According to PBEsol, a boron atom occupying a carbon lattice site (B_C) (site 2 of 8) in MoSi7C8 (P3m1) (4.17% B) has a unit-cell parameter a of 3.094 angstrom, a c-axis length of 20.71 angstrom, a mean dopant-site bond length (CN = 4) of 1.937 angstrom and a relative change in volume per atom of 0.902 %.
According to DSH, a thallium atom occupying an indium lattice site (Tl_In) in BiInO3 (R3c) (1 in 8) has a calculated largest energy gap near the Fermi level of 4.436 eV and a calculated occupied-unoccupied gap of 4.436 eV.
At the r²SCAN level, a silver atom occupying a cadmium lattice site (Ag_Cd) (site 3 of 3) in Cd3Ga2HfO8 (P1) (1 in 6) shows a unit-cell parameter a of 3.356 angstrom, a length of lattice vector b of 5.963 angstrom, a c-axis length of 9.126 angstrom, a mean dopant-site bond length (CN = 4) of 2.172 angstrom and a relative change in volume per atom of -1.576 %.
At the PBEsol level, a bismuth atom occupying a lead lattice site (Bi_Pb) in 4H-PbI2 (P6_3mc) (25% Bi) shows a calculated largest energy gap near the Fermi level of 1.154 eV and a calculated occupied-unoccupied gap of 0.000 eV. Experimentally, PbI2 (P63mc) has a band gap of 2.44 eV (nanostructure, 27 nm, band-edge photoluminescence peak wavelength).
At the HISS level, a free-standing 2D crystal of SnI2O6F2 (P2_1) (1 layer) shows an electron affinity χ of 2.95 eV.
According to PBEsol+SOC, an iron atom occupying a silicon lattice site (Fe_Si) in ilmenite-type MgSiO3 (25% Fe) has a total magnetization of the cell of 2.001 Bohr magnetons, a maximum site-projected spin moment of 1.731 Bohr magnetons and a maximum absolute site-resolved orbital moment m_orb of 0.099 Bohr magnetons.
According to optB88-vdW, a neutral calcium vacancy (V_Ca) in CaGeN (P4/nmm) (24-atom cell) has a density of states within about 0.4 eV of the Fermi energy of 0.180 states/eV per atom.
According to OFR2, HfRh2Al5 (I4/mmm) has a density of states within about 0.4 eV of the Fermi energy of 0.385 states/eV per atom.
According to HSE06, Cs6Tl3Ti3Br17Cl (I4mm) (remark: doubtful) has a calculated largest energy gap near the Fermi level of 2.534 eV.
At the HSE06 level, the BaMgF4 (010) surface (Cmcm) (21.6 Å film) shows a calculated smallest direct gap of 8.727 eV. Experiment gives bulk BaMgF4 (Cmc21) an optical gap of 9.5 eV (absorption onset from transmission and excitation spectra).
According to BLYP, a thallium atom occupying a silicon lattice site (Tl_Si) (site 1 of 2) in β-B3Si (1 in 16) has a total magnetization of the cell of 0.962 Bohr magnetons and a maximum site-projected spin moment of 0.162 Bohr magnetons.
According to HSE06, HfNbSe3Te (Pm) has a calculated energy band gap of 0.00 eV.
At the rVV10 level, SnPb2TeO4Br2 (Amm2) (remark: doubtful: it includes the strain energy of another functional's geometry) shows a ΔH_mix relative to Pb3TeO4Br2 (Amm2) and Sn3TeO4Br2 (Amm2) of -18.62 meV atom⁻¹.
At the PBEsol level, Ti2CuAl2 (Fmm2) shows a volume of 14.8 Å3/atom.
At the r²SCAN level, a ruthenium atom occupying a cobalt lattice site (Ru_Co) (9-fold site) in HfCoAl (P31m) (1 in 9) shows a substitutional energy of -0.39 eV.
According to HSE06, Sn substituting for Nb in Sc3NbO (R-3m) (1 in 7) has a substitutional energy of -3.76 eV.